Computed values

In$_2$Pd$_4$CaSr$_3$ in P1 / DFT-r2SCAN / average distance from Ca to its 15 nearest neighbors 3.509 Å
Ge$_2$SSe in Pmn2$_1$, Li substituting for Ge (next to 3 S), 25% Li / DFT (LDA) / calculated energy separation between the highest filled and lowest empty states 0.000 eV
Cr3PtSe8, sheet / DFT-PBE / work function Φ 5.5 eV
BiSb$_3$Te$_6$ in Cm / PBE+D3 (remark: doubtful: the gap is so narrow that the bands may be crossed or inverted) / calculated bandgap 0.0 eV; vs experiment: BiSb3Te6 (alloy, R-3m): band gap = 0.17 eV (FTIR absorption edge)
Co3Se4 in C2/m, (001) surface, 5.3 Å film / DFT-PBEsol / density of electronic states g(E) within roughly 0.2 eV on either side of the Fermi level 0.856 states/eV per atom / spin polarisation near the Fermi level -6.91 % / highest spin magnetic moment among all atomic sites 0.488 μ_B
TiZrBa$_2$O$_6$ in P4mm, neutral O monovacancy (next to 1 Ti), 30-atom cell, from the pure elements / DFT-PBEsol / formation energy E$_f$ 5.6 eV
In$_2$SeS, P substituting for Se in a sheet, 1 in 9 / DFT-r2SCAN / cell parameter a 3.971 Å / thickness between the outermost atoms 5.231 Å / mean dopant-site bond length (CN = 3) 2.504 Å / per-atom area change ΔA/A$_0$ 0.585 %
wurtzite InSb, (10$\bar{1}$0) slab, 12.0 Å film / DFT-PBE / electron affinity (EA) 3.7 eV; vs experiment: InSb (zincblende, F-43m): electron affinity = 4.59 eV (298 K)